Calculated properties

With LDA, we obtain for ZrCl4 in P2/c a volume of 24.8 Å³/atom. Measurements on ZrCl4 (P2/c) find a volume of 27.82 Å³/atom (diffraction).
With PBE, we obtain for LaSiGe in I-4m2 (superlattice with 1/1 periodicity) a volume of 23.1 Å³/atom.
Calculations on BiFeO3 in R3c with PBEsol (remark: not the ground state) yield a volume of 11.5 Å³/atom. In the lab, BiFeO3 (R3c) shows a volume of 12.36 Å³/atom (296 K, diffraction).
Calculations on Sn2Ge2SSeTe2 in Pm (superlattice with 4/4 periodicity) with r2SCAN+rVV10 yield a volume of 27.5 Å³/atom.
With PBEsol, we obtain for ScInAlN3 in P3m1 a volume of 10.7 Å³/atom.
With PBEsol, we obtain for LuScPBi in P2/m (superlattice with 1/1 periodicity) a volume of 23.0 Å³/atom.
Calculations on SrCaH4 in P4/nmm (superlattice with 2/2 periodicity) with PBE yield a volume of 15.3 Å³/atom.
With PET-OMAD-S+D3(BJ) (machine-learned potential), we obtain for MgZnSi2S6 in P1 (superlattice with 1/1 periodicity) a volume of 20.1 Å³/atom.
Calculations on AuCuPd in P2/m (superlattice with 1/1 periodicity) with PBEsol yield a volume of 14.5 Å³/atom.
Calculations on RuIrCo in P3m1 with SevenNet-l3i5 (machine-learned potential) yield a volume of 13.4 Å³/atom.
Calculations on In2Al2AsP2Sb in Pm with PET-MAD-S 1.6 (machine-learned potential) yield a volume of 25.8 Å³/atom.
With MACE-MPA-0 (machine-learned potential), we obtain for InGaPAs in Pmm2 a volume of 25.1 Å³/atom.
With vdW-DF-C09, we obtain for ferroelectric LiNbO3 a volume of 10.6 Å³/atom. As measured, LiNbO3 (R3c) has a volume of 10.62 Å³/atom (diffraction).
Calculations on RuPtNi2Si4 in Pm with PBEsol yield a volume of 13.0 Å³/atom.
Calculations on KAgTa2O6 in P4/mmm (2 + 2 superlattice) with PBEsol yield a volume of 12.5 Å³/atom.
With PBEsol, we obtain for CaBrCl in P21212 (superlattice with 2/2 periodicity) a volume of 29.7 Å³/atom.
Calculations on PbSnSSe in P4/mmm with r2SCAN yield a volume of 27.1 Å³/atom.
Calculations on Sc2InN3 in Immm with PET-OMAD-S (machine-learned potential) yield a volume of 11.6 Å³/atom.
Calculations on Y2Ir2MgAl in Pmma (superlattice with 1/1 periodicity) with SevenNet-0 (machine-learned potential) yield a volume of 19.5 Å³/atom.
Calculations on Al2AsP in R3m (superlattice with 1/1 periodicity) with PBE+D3(BJ) yield a volume of 21.5 Å³/atom.
With PET-MAD-S 1.6 (machine-learned potential), we obtain for K2PtSe2 in Immm a volume of 27.2 Å³/atom.
Calculations on LaThZn4 in Pmma (superlattice with 2/2 periodicity) with r2SCAN yield a volume of 22.0 Å³/atom.
With GFN1-xTB (tight binding), we obtain for zinc-blende GaP in F-43m a volume of 22.5 Å³/atom. Experimentally, it has a volume of 20.24 Å³/atom (diffraction).
Calculations on cubic perovskite BaPbO3 with PBE yield a volume of 16.5 Å³/atom. As measured, BaPbO3 (C2/m) has a volume of 15.47 Å³/atom (diffraction).
With PBEsol, we obtain for EuSrAgAuAs2 in P3m1 (superlattice with 1/1 periodicity) a volume of 23.3 Å³/atom.
With r2SCAN, we obtain for HfBiZn in P4/mmm (superlattice with 1/1 periodicity) a volume of 22.8 Å³/atom.
Calculations on half-Heusler MgCuSn with PBEsol yield a volume of 19.4 Å³/atom. Measurements on MgCuSn (F-43m) find a volume of 20.09 Å³/atom (diffraction).
With MACE-MPA-0 (machine-learned potential), we obtain for MnP-type NiGe a volume of 13.7 Å³/atom. When NiGe (Pnma) is measured, the volume is 13.40 Å³/atom (diffraction).
With PBEsol, we obtain for VW in Pm-3m (superlattice with 1/1 periodicity) a volume of 14.1 Å³/atom.
Calculations on AgPb in P4/mmm (1 + 1 superlattice) with SCAN yield a volume of 23.4 Å³/atom.
With r2SCAN, we obtain for CsSnClI2 in P4/mmm a volume of 43.6 Å³/atom.
Calculations on Ta2NbCN2 in Amm2 with PBEsol yield a volume of 11.4 Å³/atom.